| Compound | Symmetry | System | Functional | Remark | Result | lab value |
|---|---|---|---|---|---|---|
| hexagonal MoSnS4 | P-6m2, no. 187 | - | PBEsol | doubtful: it includes the strain energy of another functional's geometry | E_form -0.5 eV/atom | - |
| GaInY2As4 | P4/mmm | - | r2SCAN | - | DOS within ~0.2 eV of E_F 0.386 states/eV per atom | - |
| tetragonal Al8Cu4Y | I4/mmm, no. 139 | uniaxial strain ε = -3% along [110] | PBE | - | volume 15 Å^3/atom | - |
| orthorhombic GeSi3 | Fmm2, no. 42 | - | GFN1-xTB (tight binding) | - | volume 24 Å^3/atom | - |
| 3R-WS2 | R3m, no. 160 | -1.5% equibiaxial strain in (0001) | PBE+D3(BJ) | - | effective mass of electrons 0.48 m0 | - |
| SbGaS2Te | Imm2 | at 3 GPa | r2SCAN | - | volume 27 Å^3/atom | - |
| trigonal RhRu | P3m1, no. 156 | - | PBEsol | - | volume 13 Å^3/atom | - |
| monoclinic Sr3BaF8 | C2/m, no. 12 | - | PBEsol | - | lattice parameter a 13.73 angstrom; b-axis lattice constant 4.141 angstrom; c lattice constant 7.187 angstrom; theoretical density 4.555 g/cm^3; average distance from each atom to its closest neighbor 2.504 angstrom; β (conventional cell) 99.88 ° | - |
| ZrPdSi4 | Amm2 | - | PBEsol | - | theoretical density 5.614 g/cm^3; average distance from each atom to its closest neighbor 2.565 angstrom; lattice parameter a 3.696 angstrom; b-axis lattice constant 3.768 angstrom; c lattice constant 13.16 angstrom; mean distance between the palladium site and the 10 closest atoms 2.674 angstrom | - |
| TaNbN | Cm | - | MACE-MPA-0 (machine-learned potential) | - | volume 14 Å^3/atom | - |
| β-Ag2Te | P21/c | -0.75% biaxial strain in the (001) plane | PBEsol | - | volume 22 Å^3/atom | unstrained Ag2Te (P21/c): volume 22.58 Å³/atom (295 K, diffraction) |
| trigonal Zn5Cd3S8 | P3m1, no. 156 | - | HSEsol | - | calculated minimum vertical band gap 2.198 eV | - |